pre-perovskite lead titanium oxide, +1% biaxial strain in the (110) plane by DFT-PBEsol => electron effective mass 1.01 mₑ
trigonal TiCo$_6$Ge$_3$Si$_3$ in P3m1 by AM05 => DOS near E$_F$ (about ±0.4 eV) 0.784 states/eV per atom, max. atomic spin moment m$_s$ 0.000 μ_B
orthorhombic TaNbW$_2$Se$_8$ in Pmm2, +1.6% biaxial strain in the (010) plane, other dimensions held by GFN1-xTB (tight binding) => DOS near E$_F$ (about ±0.4 eV) 0.455 states/eV per atom, strain energy 4.989 meV/atom, mean biaxial stress (tension positive) 2.609 GPa
Sn9Si7 in Cm by DFT (LDA) => average volume per atom 26.6 Å^3/atom
vacancy-ordered double perovskite rubidium hexachlorotitanate(IV) by LAK (remark: doubtful: it includes the strain energy of another functional's geometry) => ΔE$_f$ -2.19 eV per atom; vs experiment: formation enthalpy = -1767 kJ/mol
cubic KCuCl$_3$ (potassium trichloridocuprate(II)) in Pm$\bar{3}$m by LAK => DOS near E$_F$ (about ±0.2 eV) 0.308 states/eV per atom
In2SeS in Pmn21 by DFT-PBEsol => harmonic average of the effective mass of holes over crystal directions 0.293 mₑ, G$_{Hill}$ 19.68 GPa, E$_{VRH}$ 49.09 GPa, Poisson's ratio ν$_H$ in the Hill approximation 0.247, polycrystalline P-wave velocity 3.180 km s⁻¹
MgSn7O8 in I4mm by DFT (LDA) => average volume per atom 17.0 Å^3/atom
wurtzite ZnTe in P63mc, at 4 GPa by Stillinger-Weber (force field) => average volume per atom 26.6 Å^3/atom; vs experiment: ZnTe (P63mc) at ambient pressure: volume = 27.59 Å³/atom (diffraction)
SrCdF4 in R-3m by DFT-PBEsol (remark: doubtful) => harmonic average of the effective mass of holes over crystal directions 4.088 mₑ
orthorhombic InSnO$_3$Br in Pmmm, +2.4% biaxial strain in the (001) plane, other dimensions held by DFT-PBE (remark: doubtful) => DOS near E$_F$ (about ±0.2 eV) 0.189 states/eV per atom
tetragonal RbInS$_2$ in I$\bar{4}$2d by PET-OMAD-S (machine-learned potential) => elastic constant C$_{11}$ 61.84 GPa, elastic constant C$_{12}$ 25.19 GPa, elastic constant C$_{13}$ 17.63 GPa, elastic constant C$_{33}$ 19.93 GPa, elastic constant C$_{44}$ 9.39 GPa